DFT results

CsCuBr3 (cesium copper tribromide) (C222_1, no. 20), (010) biaxial strain, ε∥ = -1.5%, ε⊥ = 0
functional: DFT (r2SCAN)
average nearest-neighbor distance ⟨dNN⟩: 2.662 angstrom
d_min(Cu–first shell): 2.373 angstrom
maximum distance from Cu to its first-shell neighbors: 2.521 angstrom

TiNbTaN3 (P-6m2, no. 187)
functional: DFT-PBEsol
average DOS within approximately ±0.4 eV of the Fermi level: 0.359 states/eV per atom

AlW2Mo3 (Pm), +2% biaxial strain in the (100) plane, other dimensions held
functional: DFT-PBEsol
average DOS within approximately ±0.2 eV of the Fermi level: 0.569 states/eV per atom
strain energy: 21.31 meV atom⁻¹
average in-plane stress (tensile positive): 10.89 GPa

ReTe2 (rhenium ditelluride) (P-3m1, no. 164)
functional: rev-vdW-DF2
atomic volume: 25.3 Å^3/atom

Sn3CaSr2O9 (P4/mmm, no. 123), external pressure of 4.5 GPa
functional: DFT-PBEsol
calculated band gap Eg: 1.77 eV

Ta2W3C2N3 (P3m1), -0.5% biaxial strain in the (0001) plane
functional: DFT-PBE
atomic volume: 10.5 Å^3/atom

CrTi3N (Pm-3m, no. 221), external pressure of 1.5 GPa
functional: MS2
calculated band gap Eg: 0.00 eV

Mg2AsCl (P3m1), -1.2% biaxial strain in the (0001) plane
functional: PBE+D3(BJ)
atomic volume: 22.4 Å^3/atom

Ge5Si3 (R3m), +1.5% uniaxial strain along [0001]
functional: LAK
atomic volume: 22.9 Å^3/atom

2H-BaMnO3 (P63/mmc), spins ferromagnetic
functional: WC
largest local magnetic moment (spin contribution): 2.652 μB
expt.: BaMnO3 (P63/mmc): ordered moment 1.31 μB (for Mn, 1.7 K, neutron powder diffraction)

PbSi5C6 (P3m1, no. 156)
functional: PET-OMat-S (machine-learned potential)
GH: 134.5 GPa
isotropic Young's modulus in the Voigt–Reuss–Hill (VRH) scheme: 320.3 GPa
elastic modulus C11: 368.9 GPa
elastic modulus C12: 77.46 GPa
elastic modulus C13: 57.46 GPa
elastic modulus C33: 433.5 GPa

CoRhRuTa (Pmmm, no. 47)
functional: DFT (r2SCAN)
remark: doubtful: it includes the strain energy of another functional's geometry
ΔEf: -0.28 eV/atom

Zn4RbAs3 (P4/mmm, no. 123), (001) biaxial strain, ε = -1.5%
functional: DFT (r2SCAN)
strain energy: 3.359 meV atom⁻¹
average in-plane stress (tensile positive): -1.637 GPa

TiSiO4 (titanium orthosilicate) (P2, no. 3), (010) biaxial strain, ε = +1%
functional: DFT-PBE
atomic volume: 17.0 Å^3/atom

δ-iron selenide
functional: DFT-PBE
net spin moment: 0.00 Bohr magnetons per atom

ZrZnK2O4 (F-43m, no. 216), external pressure of 6 GPa
functional: DFT-PBEsol
atomic volume: 20.3 Å^3/atom